Simulation summary

Cs2InAlF6 (Fm-3m); DFT-HSE06; highest Γ-point phonon frequency without LO–TO splitting (HSE06): 520 cm^-1; dS/dΩ of the strongest Raman line with ω > 50 cm⁻¹ (HSE06): 30.8 10⁻⁹ per cm and steradian; total Raman dS/dΩ (HSE06, non-LO modes with ω > 50 cm⁻¹): 52.9 10⁻⁹ per cm and steradian; area of the most intense Raman band as a percentage of the total spectral area (HSE06): 58 %; HSE06 Raman shift of the most intense line: 62 cm^-1
Cd(OH)Br (P6_3mc); HSE06+D3; highest Γ-point phonon frequency without LO–TO splitting (HSE06): 3769 cm^-1; relative contribution of the most intense peak to the total infrared intensity at the HSE06 level: 37 %; integrated molar absorption coefficient of the strongest IR line at the HSE06 level: 521 km/mol per formula unit; HSE06 total integrated infrared absorption intensity per unit volume: 22.37 km/mol per Å³; frequency ω of the mode with the highest IR intensity at the HSE06 level: 746 cm^-1
BaAg2GeS4 (I-42m); DFT-HSE06; highest Γ-point phonon frequency without LO–TO splitting (HSE06): 398 cm^-1; integrated molar absorption coefficient of the strongest IR line at the HSE06 level: 640 km/mol per formula unit; HSE06 total integrated infrared absorption intensity per unit volume: 10.95 km/mol per Å³; relative contribution of the most intense peak to the total infrared intensity at the HSE06 level: 31 %; frequency ω of the mode with the highest IR intensity at the HSE06 level: 398 cm^-1
PbZrO3 (R-3); HSE06+D3; highest Γ-point phonon frequency without LO–TO splitting (HSE06): 667 cm^-1; relative contribution of the most intense peak to the total infrared intensity at the HSE06 level: 40 %; integrated molar absorption coefficient of the strongest IR line at the HSE06 level: 2436 km/mol per formula unit; HSE06 total integrated infrared absorption intensity per unit volume: 75.24 km/mol per Å³; frequency ω of the mode with the highest IR intensity at the HSE06 level: 381 cm^-1
melilite-type Ba2MnSi2O7; DFT-HSE06; highest Γ-point phonon frequency without LO–TO splitting (HSE06): 993 cm^-1; integrated molar absorption coefficient of the strongest IR line at the HSE06 level: 1542 km/mol per formula unit; HSE06 total integrated infrared absorption intensity per unit volume: 39.04 km/mol per Å³; relative contribution of the most intense peak to the total infrared intensity at the HSE06 level: 21 %
La2MgMnO6 (R-3); DFT-HSE06; highest Γ-point phonon frequency without LO–TO splitting (HSE06): 735 cm^-1; integrated molar absorption coefficient of the strongest IR line at the HSE06 level: 2123 km/mol per formula unit; HSE06 total integrated infrared absorption intensity per unit volume: 81.39 km/mol per Å³; relative contribution of the most intense peak to the total infrared intensity at the HSE06 level: 23 %; frequency ω of the mode with the highest IR intensity at the HSE06 level: 376 cm^-1
Cs2GeTe4 (Pnma); HSE06+D3; highest Γ-point phonon frequency without LO–TO splitting (HSE06): 247 cm^-1; dS/dΩ of the strongest Raman line with ω > 50 cm⁻¹ (HSE06): 38741.7 10⁻⁹ per cm and steradian; area of the most intense Raman band as a percentage of the total spectral area (HSE06): 28 %; total Raman dS/dΩ (HSE06, non-LO modes with ω > 50 cm⁻¹): 140518 10⁻⁹ per cm and steradian
cotunnite-type CaH2; DFT-HSE06; highest Γ-point phonon frequency without LO–TO splitting (HSE06): 1159 cm^-1; dS/dΩ of the strongest Raman line with ω > 50 cm⁻¹ (HSE06): 130.9 10⁻⁹ per cm and steradian; total Raman dS/dΩ (HSE06, non-LO modes with ω > 50 cm⁻¹): 244.0 10⁻⁹ per cm and steradian; area of the most intense Raman band as a percentage of the total spectral area (HSE06): 54 %; HSE06 Raman shift of the most intense line: 769 cm^-1
LiNbO3-type MnTiO3; DFT-HSE06; highest Γ-point phonon frequency without LO–TO splitting (HSE06): 800 cm^-1; integrated molar absorption coefficient of the strongest IR line at the HSE06 level: 2135 km/mol per formula unit; HSE06 total integrated infrared absorption intensity per unit volume: 131.83 km/mol per Å³; relative contribution of the most intense peak to the total infrared intensity at the HSE06 level: 30 %; frequency ω of the mode with the highest IR intensity at the HSE06 level: 335 cm^-1; vs experiment: MnTiO3 (ilmenite, R-3): highest zone-centre phonon 684 cm⁻¹ (ceramic, 300 K, Raman spectroscopy)
GaAl2P3 (Cc); DFT-HSE06; highest Γ-point phonon frequency without LO–TO splitting (HSE06): 448 cm^-1; integrated molar absorption coefficient of the strongest IR line at the HSE06 level: 731 km/mol per formula unit; HSE06 total integrated infrared absorption intensity per unit volume: 22.14 km/mol per Å³; relative contribution of the most intense peak to the total infrared intensity at the HSE06 level: 27 %; frequency ω of the mode with the highest IR intensity at the HSE06 level: 442 cm^-1
Aurivillius-phase La2Bi2Ti3O12; DFT-HSE06; highest Γ-point phonon frequency without LO–TO splitting (HSE06): 871 cm^-1
SrCu2(SeO3)2Cl2 (P2_1); DFT-HSE06; highest Γ-point phonon frequency without LO–TO splitting (HSE06): 856 cm^-1; integrated molar absorption coefficient of the strongest IR line at the HSE06 level: 1004 km/mol per formula unit; HSE06 total integrated infrared absorption intensity per unit volume: 27.07 km/mol per Å³; relative contribution of the most intense peak to the total infrared intensity at the HSE06 level: 17 %
3R-AgAlO2; DFT-HSE06; highest Γ-point phonon frequency without LO–TO splitting (HSE06): 716 cm^-1; dS/dΩ of the strongest Raman line with ω > 50 cm⁻¹ (HSE06): 234.4 10⁻⁹ per cm and steradian; total Raman dS/dΩ (HSE06, non-LO modes with ω > 50 cm⁻¹): 251.6 10⁻⁹ per cm and steradian; area of the most intense Raman band as a percentage of the total spectral area (HSE06): 93 %; HSE06 Raman shift of the most intense line: 716 cm^-1; vs experiment: highest zone-centre phonon 711 cm⁻¹ (3-layer polytype, powder, Raman)
La3FeO6 (Cmc2_1); DFT-HSE06; highest Γ-point phonon frequency without LO–TO splitting (HSE06): 653 cm^-1; integrated molar absorption coefficient of the strongest IR line at the HSE06 level: 875 km/mol per formula unit; HSE06 total integrated infrared absorption intensity per unit volume: 52.98 km/mol per Å³; relative contribution of the most intense peak to the total infrared intensity at the HSE06 level: 10 %
tetradymite-type Sb2Te2Se (R-3m); HSE06+D3; highest Γ-point phonon frequency without LO–TO splitting (HSE06): 196 cm^-1; Raman shift of the strongest line from 150 to 450 cm⁻¹ calculated with HSE06: 196 cm^-1; vs experiment: highest zone-centre phonon 168 cm⁻¹ (rhombohedral tetradymite-type, 300 K, polarised micro-Raman)
Ag2CdSnSe3S (Cm); DFT-HSE06; highest Γ-point phonon frequency without LO–TO splitting (HSE06): 323 cm^-1; integrated molar absorption coefficient of the strongest IR line at the HSE06 level: 308 km/mol per formula unit; HSE06 total integrated infrared absorption intensity per unit volume: 6.15 km/mol per Å³; relative contribution of the most intense peak to the total infrared intensity at the HSE06 level: 23 %; frequency ω of the mode with the highest IR intensity at the HSE06 level: 323 cm^-1
Ca2Mn3O8 (C2/m); DFT-HSE06; highest Γ-point phonon frequency without LO–TO splitting (HSE06): 694 cm^-1; integrated molar absorption coefficient of the strongest IR line at the HSE06 level: 1933 km/mol per formula unit; HSE06 total integrated infrared absorption intensity per unit volume: 83.09 km/mol per Å³; relative contribution of the most intense peak to the total infrared intensity at the HSE06 level: 16 %
Ca6VO8 (Fm-3m); DFT-HSE06; highest Γ-point phonon frequency without LO–TO splitting (HSE06): 593 cm^-1; integrated molar absorption coefficient of the strongest IR line at the HSE06 level: 4281 km/mol per formula unit; HSE06 total integrated infrared absorption intensity per unit volume: 55.35 km/mol per Å³; relative contribution of the most intense peak to the total infrared intensity at the HSE06 level: 37 %; frequency ω of the mode with the highest IR intensity at the HSE06 level: 248 cm^-1
alpha-ThSiO4; DFT-HSE06; highest Γ-point phonon frequency without LO–TO splitting (HSE06): 928 cm^-1; integrated molar absorption coefficient of the strongest IR line at the HSE06 level: 2430 km/mol per formula unit; HSE06 total integrated infrared absorption intensity per unit volume: 72.96 km/mol per Å³; relative contribution of the most intense peak to the total infrared intensity at the HSE06 level: 41 %; frequency ω of the mode with the highest IR intensity at the HSE06 level: 832 cm^-1
Ca2Cu(PO4)2 (P-1); DFT-HSE06; highest Γ-point phonon frequency without LO–TO splitting (HSE06): 1097 cm^-1; integrated molar absorption coefficient of the strongest IR line at the HSE06 level: 1774 km/mol per formula unit; HSE06 total integrated infrared absorption intensity per unit volume: 44.87 km/mol per Å³; relative contribution of the most intense peak to the total infrared intensity at the HSE06 level: 23 %
CaIn2O4 (Fd-3m); DFT-HSE06; highest Γ-point phonon frequency without LO–TO splitting (HSE06): 605 cm^-1; integrated molar absorption coefficient of the strongest IR line at the HSE06 level: 3162 km/mol per formula unit; HSE06 total integrated infrared absorption intensity per unit volume: 42.91 km/mol per Å³; relative contribution of the most intense peak to the total infrared intensity at the HSE06 level: 74 %; frequency ω of the mode with the highest IR intensity at the HSE06 level: 347 cm^-1
La2ZnNiO6 (R-3); DFT-HSE06; highest Γ-point phonon frequency without LO–TO splitting (HSE06): 687 cm^-1; integrated molar absorption coefficient of the strongest IR line at the HSE06 level: 2112 km/mol per formula unit; HSE06 total integrated infrared absorption intensity per unit volume: 73.59 km/mol per Å³; relative contribution of the most intense peak to the total infrared intensity at the HSE06 level: 25 %; frequency ω of the mode with the highest IR intensity at the HSE06 level: 596 cm^-1
Sb4Se3 (Pnma); HSE06+D3; highest Γ-point phonon frequency without LO–TO splitting (HSE06): 225 cm^-1; dS/dΩ of the strongest Raman line with ω > 50 cm⁻¹ (HSE06): 119643 10⁻⁹ per cm and steradian; area of the most intense Raman band as a percentage of the total spectral area (HSE06): 51 %; total Raman dS/dΩ (HSE06, non-LO modes with ω > 50 cm⁻¹): 234830 10⁻⁹ per cm and steradian; HSE06 Raman shift of the most intense line: 170 cm^-1
ilmenite NaBiO3 (R-3); DFT-HSE06; highest Γ-point phonon frequency without LO–TO splitting (HSE06): 597 cm^-1; dS/dΩ of the strongest Raman line with ω > 50 cm⁻¹ (HSE06): 665.2 10⁻⁹ per cm and steradian; total Raman dS/dΩ (HSE06, non-LO modes with ω > 50 cm⁻¹): 957.8 10⁻⁹ per cm and steradian; area of the most intense Raman band as a percentage of the total spectral area (HSE06): 69 %; HSE06 Raman shift of the most intense line: 587 cm^-1
MgZrN2 (I4_1/amd); DFT-HSE06; highest Γ-point phonon frequency without LO–TO splitting (HSE06): 565 cm^-1; dS/dΩ of the strongest Raman line with ω > 50 cm⁻¹ (HSE06): 1345.3 10⁻⁹ per cm and steradian; total Raman dS/dΩ (HSE06, non-LO modes with ω > 50 cm⁻¹): 2392.3 10⁻⁹ per cm and steradian; area of the most intense Raman band as a percentage of the total spectral area (HSE06): 56 %; HSE06 Raman shift of the most intense line: 541 cm^-1
SrCu3Mn4O12 (Im-3); DFT-HSE06; highest Γ-point phonon frequency without LO–TO splitting (HSE06): 703 cm^-1; integrated molar absorption coefficient of the strongest IR line at the HSE06 level: 12895 km/mol per formula unit; HSE06 total integrated infrared absorption intensity per unit volume: 153.22 km/mol per Å³; relative contribution of the most intense peak to the total infrared intensity at the HSE06 level: 45 %; frequency ω of the mode with the highest IR intensity at the HSE06 level: 307 cm^-1
Ag2GaAlS4 (I-4); DFT-HSE06; highest Γ-point phonon frequency without LO–TO splitting (HSE06): 434 cm^-1; Raman scattering efficiency of the strongest peak in the 150–450 cm⁻¹ range (HSE06): 689.8 10⁻⁹ per cm and steradian; total Raman scattering efficiency in the 150–450 cm⁻¹ range (HSE06, LO modes excluded): 1127.1 10⁻⁹ per cm and steradian; area of the most intense Raman band in the 150–450 cm⁻¹ range as a percentage of the full-spectrum area (HSE06): 52 %; Raman shift of the strongest line from 150 to 450 cm⁻¹ calculated with HSE06: 289 cm^-1
MgCr2O4 (Fd-3m); DFT-HSE06; highest Γ-point phonon frequency without LO–TO splitting (HSE06): 693 cm^-1; integrated molar absorption coefficient of the strongest IR line at the HSE06 level: 2799 km/mol per formula unit; HSE06 total integrated infrared absorption intensity per unit volume: 64.24 km/mol per Å³; relative contribution of the most intense peak to the total infrared intensity at the HSE06 level: 60 %; frequency ω of the mode with the highest IR intensity at the HSE06 level: 474 cm^-1; vs experiment: highest zone-centre phonon 684 cm⁻¹ (single crystal, Raman)
orthorhombic SiS2; HSE06+D3; highest Γ-point phonon frequency without LO–TO splitting (HSE06): 643 cm^-1; relative contribution of the most intense peak to the total infrared intensity at the HSE06 level: 78 %; integrated molar absorption coefficient of the strongest IR line at the HSE06 level: 880 km/mol per formula unit; HSE06 total integrated infrared absorption intensity per unit volume: 16.24 km/mol per Å³; frequency ω of the mode with the highest IR intensity at the HSE06 level: 486 cm^-1; vs experiment: highest zone-centre phonon 630 cm⁻¹ (bulk chain structure of edge-sharing tetrahedra, Raman)
pyrochlore Tm2Mn2O7; DFT-HSE06; highest Γ-point phonon frequency without LO–TO splitting (HSE06): 753 cm^-1; dS/dΩ of the strongest Raman line with ω > 50 cm⁻¹ (HSE06): 717.7 10⁻⁹ per cm and steradian; total Raman dS/dΩ (HSE06, non-LO modes with ω > 50 cm⁻¹): 1280.4 10⁻⁹ per cm and steradian; area of the most intense Raman band as a percentage of the total spectral area (HSE06): 56 %; HSE06 Raman shift of the most intense line: 535 cm^-1; vs experiment: highest zone-centre phonon 597 cm⁻¹ (powder, Raman)
Ag2ZnMnO4 (P2/m); DFT-HSE06; highest Γ-point phonon frequency without LO–TO splitting (HSE06): 668 cm^-1; integrated molar absorption coefficient of the strongest IR line at the HSE06 level: 1538 km/mol per formula unit; HSE06 total integrated infrared absorption intensity per unit volume: 57.07 km/mol per Å³; relative contribution of the most intense peak to the total infrared intensity at the HSE06 level: 28 %; frequency ω of the mode with the highest IR intensity at the HSE06 level: 379 cm^-1
La4MnOS6 (P6_3mc); DFT-HSE06; highest Γ-point phonon frequency without LO–TO splitting (HSE06): 381 cm^-1; integrated molar absorption coefficient of the strongest IR line at the HSE06 level: 2450 km/mol per formula unit; HSE06 total integrated infrared absorption intensity per unit volume: 29.10 km/mol per Å³; relative contribution of the most intense peak to the total infrared intensity at the HSE06 level: 32 %; frequency ω of the mode with the highest IR intensity at the HSE06 level: 185 cm^-1